First-principles data

[MACE-MPA-0 (machine-learned potential)] cubic Laves phase NdIr2 (remark: without LO-TO splitting): maximum zone-center phonon frequency (no LO-TO splitting) = 201 cm-1
[DFT-r2SCAN] Sr3TaN3 (No. 63), on the lattice of Ca3TaN3 (remark: without LO-TO splitting): maximum zone-center phonon frequency (no LO-TO splitting) = 846 cm-1
[SevenNet-0 (machine-learned potential)] Y2ZnIn3 (No. 8) (remark: without LO-TO splitting): maximum zone-center phonon frequency (no LO-TO splitting) = 161 cm-1
[PET-OMat-S (machine-learned potential)] BeCdPb2Bi4 (I-4) (remark: without LO-TO splitting): maximum zone-center phonon frequency (no LO-TO splitting) = 407 cm-1
[DFT-PBEsol] Ti3Ag4 (No. 139) (remark: without LO-TO splitting): maximum zone-center phonon frequency (no LO-TO splitting) = 289 cm-1
[DFT-HSE06] Au2AgNiIn2 (No. 5), +3% biaxial strain in the (010) plane (remark: doubtful: it relaxed to a cell whose proportions differ from the given one's by over 8%; without LO-TO splitting): maximum zone-center phonon frequency (no LO-TO splitting) = 205 cm-1
[BLYP] NbPtCu2 (P4/mmm) (remark: without LO-TO splitting): maximum zone-center phonon frequency (no LO-TO splitting) = 178 cm-1
[PET-OMat-S (machine-learned potential)] Sr2Mg2PdPtSi4 (C222), +2.25% biaxial strain in the (100) plane, other dimensions held (remark: without LO-TO splitting): maximum zone-center phonon frequency (no LO-TO splitting) = 345 cm-1
[DFT-PBEsol] MgSrNF (No. 160) (remark: without LO-TO splitting): maximum zone-center phonon frequency (no LO-TO splitting) = 446 cm-1
[PET-OMat-S (machine-learned potential)] Au3TaTe4 (P-43m) (remark: without LO-TO splitting): maximum zone-center phonon frequency (no LO-TO splitting) = 183 cm-1
[DFT-PBEsol] CdZn3SeTe3 (No. 160), at 2 GPa (remark: without LO-TO splitting): maximum zone-center phonon frequency (no LO-TO splitting) = 229 cm-1
[PBEsol+SOC] Hg3BiClI2 (No. 6) (remark: without LO-TO splitting): maximum zone-center phonon frequency (no LO-TO splitting) = 198 cm-1
[DFT-r2SCAN] Cr2Mn3Al (No. 123), at 10 GPa (remark: without LO-TO splitting): maximum zone-center phonon frequency (no LO-TO splitting) = 418 cm-1
[r²SCAN+D3(BJ)] 2H β-gallium monoselenide, at 2 GPa (remark: doubtful: the differences between the cells may be largely numerical noise or rounding; without LO-TO splitting): maximum zone-center phonon frequency (no LO-TO splitting) = 324 cm-1; vs experiment: GaSe (hexagonal layered (beta), P63/mmc) at ambient pressure: highest zone-centre phonon = 306.4 cm⁻¹ (single crystal, Raman scattering)
[PET-OMAD-S (machine-learned potential)] Al2BAs3 (I-4m2) (remark: without LO-TO splitting): maximum zone-center phonon frequency (no LO-TO splitting) = 580 cm-1
[DFT-r2SCAN] CaMnF6 (No. 148), +1% biaxial strain in the (0001) plane (remark: without LO-TO splitting): maximum zone-center phonon frequency (no LO-TO splitting) = 632 cm-1
[DFT-PBEsol] SrNiAgZn (R3m) (remark: without LO-TO splitting): maximum zone-center phonon frequency (no LO-TO splitting) = 215 cm-1
[PET-MAD-S 1.6 (machine-learned potential)] HfNb3C2N2 (No. 47) (remark: without LO-TO splitting): maximum zone-center phonon frequency (no LO-TO splitting) = 616 cm-1
[PET-OMat-S (machine-learned potential)] Lu3HfPd4 (No. 8), +1.6% uniaxial strain along [001], other dimensions held (remark: without LO-TO splitting): maximum zone-center phonon frequency (no LO-TO splitting) = 147 cm-1
[PET-MAD-S 1.6 (machine-learned potential)] Al4GeHfO10 (Amm2), at 10 GPa (remark: without LO-TO splitting): maximum zone-center phonon frequency (no LO-TO splitting) = 940 cm-1
[DFT-PBEsol] Na2HgTe2 (No. 139) (remark: without LO-TO splitting): maximum zone-center phonon frequency (no LO-TO splitting) = 206 cm-1
[DFT-HSE06] MnRh2Al3 (No. 123), on the lattice of MnCo2Al3 (remark: doubtful; without LO-TO splitting): maximum zone-center phonon frequency (no LO-TO splitting) = 416 cm-1
[Stillinger-Weber (force field)] Hg5Se4Te (No. 160) (remark: without LO-TO splitting): maximum zone-center phonon frequency (no LO-TO splitting) = 213 cm-1
[DFT-r2SCAN] chromium tetraboride (CrB4) (No. 71) (remark: without LO-TO splitting): maximum zone-center phonon frequency (no LO-TO splitting) = 960 cm-1
[r²SCAN+D3(BJ)] La2ScSbTe6 (Cm) (remark: without LO-TO splitting): maximum zone-center phonon frequency (no LO-TO splitting) = 212 cm-1
[r²SCAN+rVV10] NbPt2S2Se4 (P3m1) (remark: without LO-TO splitting): maximum zone-center phonon frequency (no LO-TO splitting) = 345 cm-1
[PET-OMAD-S (machine-learned potential)] Ta2NbWRu2 (Cmmm), +1.5% uniaxial strain along [001] (remark: without LO-TO splitting): maximum zone-center phonon frequency (no LO-TO splitting) = 227 cm-1
[DFT-HSE06] WGe2 (I4/mmm), +0.75% uniaxial strain along [100] (remark: without LO-TO splitting): maximum zone-center phonon frequency (no LO-TO splitting) = 283 cm-1
[DFT-PBEsol] gamma-copper monobromide (remark: without LO-TO splitting): maximum zone-center phonon frequency (no LO-TO splitting) = 145 cm-1; vs experiment: highest zone-centre phonon = 135 cm⁻¹ (77 K, inelastic neutron scattering)
[DFT-PBEsol] Li3BrICl (Cc), -1.5% biaxial strain in the (100) plane (remark: without LO-TO splitting): maximum zone-center phonon frequency (no LO-TO splitting) = 379 cm-1
[DFT-HSE06] Si2S3O (No. 5), +3% biaxial strain in the (010) plane, other dimensions held (remark: without LO-TO splitting): maximum zone-center phonon frequency (no LO-TO splitting) = 960 cm-1
[BEEF-vdW] inverse Heusler Fe2CoGa (remark: without LO-TO splitting): maximum zone-center phonon frequency (no LO-TO splitting) = 261 cm-1